DFT results

GaAlP2 (space group P3m1), Mg atom occupying an Al lattice site (Mg_{Al}) (site 2 of 3), site fraction 1/9
functional: r²SCAN+rVV10
remark: doubtful: it includes the strain energy of another functional's geometry
energy of substitution: 1.33 eV

m-GaTe, neutral Te monovacancy (V_{Te}) (site 3 of 3), simulation box of 36 atoms
functional: optB88-vdW
calculated width of the largest electronic gap close to EF: 0.546 eV
calculated occupied-unoccupied gap: 0.546 eV
lab value: undoped GaTe (C2/m): band gap 1.8 eV (0 K)

Ag3Zn (space group Pm-3m)
functional: vdW-DF
average volume per atom: 18.3 Å^3/atom

3R-GaSe, nanosheet, 1L nanosheet
functional: r²SCAN+D3(BJ)
remark: doubtful: it includes the strain energy of another functional's geometry
formation energy per atom: -0.64 eV/atom

MnAs (space group Pnma)
functional: AM05
magnetic moment: 0.81 Bohr magnetons per atom
lab value: MnAs (NiAs type, P63/mmc): saturation moment per atom 1.7 μB (0 K)

In2Ga3As5 (space group Cm), Cd substituting for In (site 2 of 2), 1 in 6
functional: r²SCAN+rVV10
energy of substitution: 0.87 eV

CuO (space group P63mc), (10-10) surface, 5.3 Å film
functional: PBEsol
calculated bandgap: 0.00 eV

Al2Cu (space group P2/m)
functional: PBEsol
average volume per atom: 14.3 Å^3/atom
lab value: Al2Cu (I4/mcm): volume 14.96 Å³/atom (diffraction)

Al3GaP4 (space group P63mc)
functional: PET-MAD-S 1.6+D3(BJ) (machine-learned potential)
formation energy per atom: -0.66 eV/atom

PtFeCo5Ni (space group Immm)
functional: PET-OMat-S (machine-learned potential)
average volume per atom: 11.7 Å^3/atom

WSiC2 (space group P3m1), neutral antisite C on the Si sublattice (C_{Si}) (site 2 of 2), pure-element reservoirs, 32-atom supercell
functional: PBE
remark: doubtful: it includes the strain energy of another functional's geometry
energy of formation: 3.43 eV

NbSSe (space group R3m), nanosheet, 3-layer
functional: PBE+D3(BJ)
avg. NN distance rNN: 2.506 Å
distance between the outermost atomic planes: 15.36 Å
mean layer spacing: 6.057 Å

L12 TaCo3 (space group Pm-3m), (111) surface, 8.3 Å film
functional: PBEsol
avg. NN distance rNN: 2.482 Å
slab thickness between the outermost nuclei: 6.119 Å
closest atom–atom distance: 2.476 Å

Sc2Se2Te (space group R-3m)
functional: PET-OMat-S (machine-learned potential)
remark: doubtful: it includes the strain energy of another functional's geometry
formation energy per atom: -1.48 eV/atom

NiSi3P4 (space group I-42m), neutral antisite Ni on the P sublattice (Ni_{P}), simulation box of 32 atoms
functional: WC
remark: doubtful
net spin magnetic moment per cell: 0.436 μ_B
maximum atom-resolved spin moment: 0.161 μ_B

orthorhombic SiP (space group Cmc21), nanosheet, 2-layer
functional: MS2
calculated bandgap: 1.85 eV
lab value: bulk SiP (Cmc21): band gap 1.71 eV